First-principles data

HSE06@PBE predicts that the SnSeS (1 1 0) surface in Imma, no. 74 (13.3 Å film) has a theoretical band gap of 1.21 eV. Measurements on SnSeS (alloy, P-3m1) find a band gap of 1.59 eV (nanostructure, diffuse reflectance).